compound & space group & system & method & remark & result & measured \\
\hline
hcp Cu & - & +1.6% isotropic strain within the (0001) plane & PBE & - & density of states within about 0.2 eV of the Fermi level 0.336 states/eV per atom; mean Fermi velocity 9.778 10⁵ m/s; energy relative to the unstrained cell 4.880 meV/atom; mean in-plane stress, positive in tension 4.018 GPa & - \\
SnGeSi6 & No. 160 & +3.6% (0001) biaxial strain, out-of-plane dimension fixed & GFN1-xTB (tight binding) & - & energy relative to the unstrained cell 32.15 meV/atom; mean in-plane stress, positive in tension 5.520 GPa & - \\
Nb2PbBaO6 & No. 225 & - & r2SCAN & - & bulk modulus 190 GPa & - \\
AlCo2Ti & No. 123 & - & PW91 & - & formation energy -0.57 eV/atom & AlCo2Ti (Fm-3m): formation enthalpy -220 kJ/mol (powder, 298 K, high-temperature direct synthesis calorimetry) \\
ZnGdPO & No. 166 & - & MS2 & - & magnetic moment 1.75 μB/atom & - \\
InSb3SeTe5 & Pm & - & PBE+D3(BJ) & - & lattice constant a 7.276 Å; lattice constant b 4.228 Å; lattice constant c 10.01 Å; density 6.622 g/cm³; mean distance to the nearest neighbour 2.955 Å; β of the conventional cell 102.9 ° & - \\
TiYO2S & No. 123 & - & MACE-MPA-0 (machine-learned potential) & - & shear modulus (Hill average) 49.03 GPa; Young's modulus (Hill average) 130.8 GPa; elastic constant C11 273.7 GPa; elastic constant C12 147.4 GPa; elastic constant C13 61.64 GPa; elastic constant C33 164.7 GPa & - \\
Sn4Ag3 & No. 139 & constrained to the Ag3In4 lattice & LDA & - & density of states within about 0.2 eV of the Fermi level 0.467 states/eV per atom & - \\
PbTaGe2 & No. 115 & - & PET-OMAD-S (machine-learned potential) & - & elastic constant C11 66.04 GPa; elastic constant C12 52.72 GPa; elastic constant C13 54.54 GPa; elastic constant C33 62.01 GPa; elastic constant C44 -3.91 GPa & - \\
RbP2BiSe6 & No. 4 & - & PBE & doubtful & hole mass (harmonic mean over directions) 1.930 m_e & - \\
RuAsP & No. 31 & - & GW (G₀W₀@PBE) & - & calculated smallest direct gap 1.197 eV & - \\
PtTe & P42/mmc & - & r2SCAN & - & density 10.08 g/cm³; mean distance to the nearest neighbour 2.608 Å; lattice constant a 3.950 Å; lattice constant c 6.814 Å; mean distance from the Te site to its 4 nearest neighbours 2.608 Å & - \\
HgMg2SeTe2 & No. 156 & constrained to the Cd2HgSeTe2 lattice & PBEsol & without LO-TO splitting & highest zone-center phonon 259 cm-1 & - \\
α-MgSO4 & - & uniaxial strain ε = -2.25% along [010] & PBEsol & - & energy relative to the unstrained cell 2.401 meV/atom; uniaxial stress, positive in tension -2.668 GPa & - \\
Co7Ir & No. 187 & - & PBEsol & - & magnetic moment 1.48 μB/atom & - \\
Hf2BiNaO6 & No. 99 & - & r2SCAN & - & volume 13.9 Å³/atom & - \\